Crystal  Space group  Method  Remark  Formation energy per atom [eV atom⁻¹]  expt.
Ag2TaTi  P-6m2, no. 187  GGA-PBE  doubtful: it includes the strain energy of another functional's geometry  0.2  -
ordered Nb0.5Ta0.5W  P4/mmm, no. 123  GGA-PBE  -  -0.1  -
VNbSi  P3m1, no. 156  GGA-PBE  -  0.0  -
SnAg2  R-3m, no. 166  MACE-MPA-0 (machine-learned potential)  -  0.1  -
TiNbRu2  P4/mmm  GGA-PBE  -  -0.5  -
Al2Ti4CN  P-3m1, no. 164  LDA  doubtful: it includes the strain energy of another functional's geometry  -1.1  -
Nb2WCN2  P-6m2, no. 187  r²SCAN  -  -0.7  -
full-Heusler SnPd2Lu  -  GGA-PBEsol  -  -0.9  -
InTe  Fm-3m, no. 225  r²SCAN  -  -0.4  InTe (I4/mcm): formation enthalpy -17.2 kcal/mol (298 K)
Ga2Ca  P63/mmc, no. 194  MACE-MPA-0 (machine-learned potential)  -  -0.5  formation enthalpy -116 kJ/mol (give or take 0.05, at 298 K, by liquid-gallium solution calorimetry)
CuRuTi2  P4mm, no. 99  GGA-PBE  doubtful: it includes the strain energy of another functional's geometry  -0.2  -
W2IrAg  Pmm2  SevenNet-l3i5 (machine-learned potential)  -  0.3  -
AlIn2P3  I-4m2, no. 119  PET-OMat-S (machine-learned potential)  -  -0.4  -
AlIn2AsSb2  I-4m2, no. 119  r2SCAN+rVV10  doubtful: it includes the strain energy of another functional's geometry  -0.2  -
Ca2PCl  R-3m, no. 166  GGA-PBEsol  -  -1.7  -
CuGaS2  P3m1, no. 156  BLYP  -  -0.4  -